{"compound": "fluorite-type cobalt disilicide", "space_group": "Fm-3m", "system": "(001) in-plane biaxial strain of -2%", "method": "vdW-DF", "near-Fermi-level density of states (DOS, window half-width ≈ 0.2 eV) [states/eV per atom]": 0.379, "mean Fermi velocity ⟨v_F⟩ [10⁵ m/s]": 6.889, "strain energy [meV atom⁻¹]": 5.633, "direction-averaged in-plane stress σ_ip (positive for tension) [GPa]": -3.360}
{"compound": "VReS2Te2", "space_group": "P-6m2", "method": "vdW-DF-C09", "near-Fermi-level density of states (DOS, window half-width ≈ 0.2 eV) [states/eV per atom]": 0.662, "spin polarization near E_F [%]": -10.20, "max. atomic spin moment m_s [Bohr magnetons]": 0.715}
{"compound": "W2MoTi3Si3", "space_group": "I4mm", "method": "DFT-r2SCAN", "near-Fermi-level density of states (DOS, window half-width ≈ 0.2 eV) [states/eV per atom]": 0.767}
{"compound": "nickel (Ni)", "method": "DFT-PBEsol", "near-Fermi-level density of states (DOS, window half-width ≈ 0.2 eV) [states/eV per atom]": 1.666, "mean Fermi velocity ⟨v_F⟩ [10⁵ m/s]": 2.832, "spin polarization near E_F [%]": -80.31, "polycrystalline shear modulus in the Voigt-Reuss-Hill approximation [GPa]": 107.5, "aggregate Young's modulus Y (VRH) [GPa]": 278.5, "c11 [GPa]": 315.3, "experiment": "shear modulus 76 GPa (typical value), Young's modulus 200 GPa (fcc), C11 248.1 GPa (single crystal, 300 K)"}
{"compound": "MgNbPBr", "space_group": "Pmm2", "system": "constrained to the MgVPBr lattice", "method": "DFT-PBE", "near-Fermi-level density of states (DOS, window half-width ≈ 0.2 eV) [states/eV per atom]": 1.024, "mean Fermi velocity ⟨v_F⟩ [10⁵ m/s]": 2.012}
{"compound": "Ag2CoAl", "space_group": "P4/mmm", "system": "external pressure of 4 GPa", "method": "DFT-PBEsol", "remark": "doubtful", "near-Fermi-level density of states (DOS, window half-width ≈ 0.2 eV) [states/eV per atom]": 0.568}
{"compound": "Fe3Pt2Ni3", "space_group": "P4mm", "system": "under uniaxial strain of -4.5% in the [110] direction, other dimensions fixed", "method": "DFT-PBEsol", "near-Fermi-level density of states (DOS, window half-width ≈ 0.2 eV) [states/eV per atom]": 0.959, "spin polarization near E_F [%]": -33.03, "max. atomic spin moment m_s [Bohr magnetons]": 2.710, "strain energy [meV atom⁻¹]": 35.31, "longitudinal stress in uniaxial tension (+) or compression (−) [GPa]": -21.76}
{"compound": "CdCu3O4", "system": "two-dimensional crystal", "method": "DFT-PBEsol", "near-Fermi-level density of states (DOS, window half-width ≈ 0.2 eV) [states/eV per atom]": 0.285}
{"compound": "WZrS4", "space_group": "P-6m2", "method": "DFT (LDA)", "remark": "doubtful", "near-Fermi-level density of states (DOS, window half-width ≈ 0.2 eV) [states/eV per atom]": 0.177}
{"compound": "ZrCuHg2", "space_group": "F-43m", "method": "DFT-PBEsol", "near-Fermi-level density of states (DOS, window half-width ≈ 0.2 eV) [states/eV per atom]": 0.402, "mean Fermi velocity ⟨v_F⟩ [10⁵ m/s]": 5.839}
{"compound": "Sn2GeSi", "space_group": "Pmm2", "system": "-0.75% biaxial strain in the (100) plane", "method": "DFT-PBEsol", "near-Fermi-level density of states (DOS, window half-width ≈ 0.2 eV) [states/eV per atom]": 0.069, "strain energy [meV atom⁻¹]": 1.252, "direction-averaged in-plane stress σ_ip (positive for tension) [GPa]": -0.861}
{"compound": "TaNb3", "space_group": "Fm-3m", "system": "-2% biaxial strain in the (001) plane", "method": "PW91", "near-Fermi-level density of states (DOS, window half-width ≈ 0.2 eV) [states/eV per atom]": 1.408, "mean Fermi velocity ⟨v_F⟩ [10⁵ m/s]": 5.362}
{"compound": "MoCr3", "space_group": "Cmmm", "method": "DFT-PBEsol", "near-Fermi-level density of states (DOS, window half-width ≈ 0.2 eV) [states/eV per atom]": 0.757, "mean Fermi velocity ⟨v_F⟩ [10⁵ m/s]": 4.799}
{"compound": "Pb2GeSi", "space_group": "R3m", "method": "TPSS", "near-Fermi-level density of states (DOS, window half-width ≈ 0.2 eV) [states/eV per atom]": 0.540, "mean Fermi velocity ⟨v_F⟩ [10⁵ m/s]": 7.773}
{"compound": "Pd2GeSi", "space_group": "P21/m", "method": "DFT-r2SCAN", "near-Fermi-level density of states (DOS, window half-width ≈ 0.2 eV) [states/eV per atom]": 0.269}
{"compound": "Nb2S3Se", "space_group": "P3m1", "system": "(0001) plane strained biaxially by +2%, remaining dimensions unchanged", "method": "DFT-r2SCAN", "near-Fermi-level density of states (DOS, window half-width ≈ 0.2 eV) [states/eV per atom]": 0.892}